Calculated properties

Formula & Space group & System & Method & Remark & Result & experimental value \\
\hline
ordered Sn$_{0.125}$Si$_{0.375}$Ge$_{0.5}$ & #215 & -1.5% biaxial strain in the (111) plane & B3PW91 & - & theoretical minimum direct band gap 1.295 eV & - \\
TiHfLaKO$_{6}$ & #216 & at 12 GPa & r2SCAN & - & V/N 12.1 A^3/atom & - \\
hafnium disulfide & - & two-dimensional (2D) nanosheet, on the lattice of TaS2 & WC & doubtful: the gap is so narrow that the bands may be crossed or inverted & theoretical minimum direct band gap 1.205 eV & - \\
epsilon-indium monoselenide & - & +1% biaxial strain in the (0001) plane & PBE+D3(BJ) & without LO-TO splitting & highest-frequency Γ mode without LO–TO splitting 221 cm^-1 & unstrained InSe (P-6m2): highest zone-centre phonon 226 cm⁻¹ (Raman scattering) \\
MoTa$_{2}$CN$_{2}$ & #38 & - & LDA & - & theoretical density 12.55 g/cc; mean NN distance 2.040 Å; a 2.857 Å; unit-cell parameter b 9.036 Å; c-axis length 5.102 Å; avg. NN distance at the Mo site (3 neighbors) 1.990 Å & - \\
ordered GaAs$_{0.75}$P$_{0.25}$ & #215 & - & PET-OMat-S+D3(BJ) (machine-learned potential) & - & lowest ω$_{opt}$(Γ) (< 0 if imaginary) 67.41 cm^-1 & - \\
ZrHf$_{2}$O$_{6}$ & #71 & at 9 GPa & r2SCAN & - & V/N 10.4 A^3/atom & - \\
NbZrHfN$_{3}$ & #156 & +2.4% biaxial strain in the (10-10) plane & r2SCAN & - & theoretical band gap 0.00 eV & - \\
beta-GaSe & P63/mmc & +2.4% biaxial strain in the (0001) plane, other dimensions held & PBEsol+D3(BJ) & doubtful: the gap is so narrow that the bands may be inverted & hole effective mass (harmonic mean over directions) 0.108 m0 & unstrained GaSe (hexagonal, P63/mmc): hole mass 0.8 m_e (in the basal plane) \\
ordered Mg$_{0.5}$Hg$_{0.5}$S & #160 & -2.4% biaxial strain in the (0001) plane & PBEsol & - & out-of-plane strain normal to (0001) 2.328 % & - \\
Bi$_{2}$Ba$_{2}$O$_{2}$Se$_{3}$ & #12 & - & PBEsol & doubtful & hole effective mass (harmonic mean over directions) 0.561 m0 & - \\
AlTlPAs & #156 & - & HSE06 & - & theoretical band gap 0.21 eV & - \\
Zr2SnPtS8 & - & sheet & HSE06 & - & theoretical band gap 1.81 eV & - \\
SnMn$_{3}$N & #115 & - & optB88-vdW & - & V/N 12.4 A^3/atom & - \\
SnIn$_{3}$Au$_{2}$Pd$_{2}$ & #38 & -1.2% uniaxial strain along [001] & LDA & doubtful & E$_{strained}$ − E$_{unstrained}$ 0.542 meV/atom & - \\
ordered CdSe$_{0.5}$Te$_{0.5}$ & #166 & - & PBE & doubtful & c-axis length 20.77 Å & - \\
ordered Ba$_{0.5}$Sr$_{0.5}$HfO$_{3}$ & #123 & -1% uniaxial strain along [001] & PBE & doubtful & hole effective mass (harmonic mean over directions) 1.260 m0 & - \\
SnC$_{3}$O$_{8}$ & #5 & - & r²SCAN+rVV10 & doubtful: it includes the strain energy of another functional's geometry & ΔH$_{f}$ -1.15 eV per atom & - \\
mercurous iodide & #225 & - & rev-vdW-DF2 & - & V/N 33.6 A^3/atom & HgI (I4/mmm): volume 35.39 Å³/atom (diffraction) \\
SnAl$_{6}$ZnN$_{8}$ & #6 & - & PBE & - & lowest ω$_{opt}$(Γ) (< 0 if imaginary) 144.7 cm^-1 & - \\
TiWAl6 & P4/mmm & - & LDA & - & ΔH$_{f}$ -0.30 eV per atom & - \\
Ti3SnO8 & C2/m & +2.4% biaxial strain in the (001) plane & HSEsol & - & theoretical band gap 3.18 eV & - \\
ordered Mo$_{0.75}$W$_{0.25}$S$_{2}$ & #44 & +2% biaxial strain in the (010) plane & optB88-vdW & - & E$_{strained}$ − E$_{unstrained}$ 12.08 meV/atom; mean biaxial stress (tension positive) 5.072 GPa & - \\
InZnAlO$_{4}$ & #160 & on the lattice of ScZnInO4 & PBEsol & - & theoretical band gap 1.41 eV & - \\